DFT results

SG4 predicts that V₂TiZr₂N₅ [No. 160] (+1.5% uniaxial strain along [0001], other dimensions held) has a mean density of states in a window of roughly ±0.2 eV centred on EF of 0.504 states/eV per atom, an E_strained − E_unstrained of 2.976 meV per atom and a uniaxial stress (+ tensile, − compressive) of 6.867 GPa. PBEsol gives Cd5Se2Te3 [Immm] a mean density of states in a window of roughly ±0.2 eV centred on EF of 0.320 states/eV per atom. r²SCAN+SOC predicts that CuZnGa₂ [No. 63] has a mean density of states in a window of roughly ±0.2 eV centred on EF of 0.236 states/eV per atom. LDA predicts that ordered Mg₀.₅Hg₀.₅MnS₀.₅Te₁.₅ [No. 6] (remark: not the ground state) has a mean density of states in a window of roughly ±0.2 eV centred on EF of 0.086 states/eV per atom, a spin polarisation in the vicinity of the Fermi level of 35.55 % and a maximum local spin moment of 4.598 μB. In experiments on Nd2CuO4 (I4/mmm), the ordered moment is 1.3 μB (for Nd, 0.4 K, neutron diffraction). r2SCAN predicts that Nd₂CuO₄ (neodymium cuprate) [No. 139] has a mean density of states in a window of roughly ±0.2 eV centred on EF of 1.238 states/eV per atom, a spin polarisation in the vicinity of the Fermi level of 93.45 % and a maximum local spin moment of 2.627 μB. LDA predicts that YLuBi [No. 129] has a mean density of states in a window of roughly ±0.2 eV centred on EF of 0.805 states/eV per atom. MS0 predicts that Sn6GeSi3 [R3m] (remark: doubtful: the k-mesh, or the interpolation on it, may be too coarse) has a mean density of states in a window of roughly ±0.2 eV centred on EF of 0.084 states/eV per atom. OFR2 gives RhCo2CuAl4 [R-3m] a mean density of states in a window of roughly ±0.2 eV centred on EF of 0.611 states/eV per atom. OFR2 predicts that TaSe₂ (tantalum diselenide) [No. 166] (-1.6% biaxial strain in the (0001) plane) has a mean density of states in a window of roughly ±0.2 eV centred on EF of 0.523 states/eV per atom and an average electron speed at the Fermi level of 5.126 10⁵ m/s. PBEsol gives URhIn [No. 189] a mean density of states in a window of roughly ±0.2 eV centred on EF of 1.994 states/eV per atom, a spin polarisation in the vicinity of the Fermi level of 57.11 % and a maximum local spin moment of 1.707 μB. optB88-vdW gives YTiGe [No. 129] a mean density of states in a window of roughly ±0.2 eV centred on EF of 1.052 states/eV per atom. r2SCAN gives RuNb₃C₂N₂ [No. 156] (on the lattice of TaNb3C2N2) a mean density of states in a window of roughly ±0.2 eV centred on EF of 0.443 states/eV per atom. optB88-vdW predicts that CuTi₂Te₄ [No. 12] has a mean density of states in a window of roughly ±0.2 eV centred on EF of 0.811 states/eV per atom. PBEsol gives PrAg2In [Fm-3m] (remark: not the ground state) a mean density of states in a window of roughly ±0.2 eV centred on EF of 2.491 states/eV per atom, an average electron speed at the Fermi level of 1.053 10⁵ m/s, a spin polarisation in the vicinity of the Fermi level of 82.18 %, a G_VRH of 23.93 GPa, a Young's modulus E in the Hill approximation of 65.08 GPa and an elastic stiffness constant C11 of 98.56 GPa. r2SCAN gives CoPt₃Ni₂Ti₃ [No. 44] a mean density of states in a window of roughly ±0.2 eV centred on EF of 1.045 states/eV per atom. HSE06 predicts that MnCdAl₂ [No. 139] (on the lattice of MnGaAl2) has a mean density of states in a window of roughly ±0.2 eV centred on EF of 0.443 states/eV per atom, a spin polarisation in the vicinity of the Fermi level of -30.20 % and a maximum local spin moment of 4.025 μB.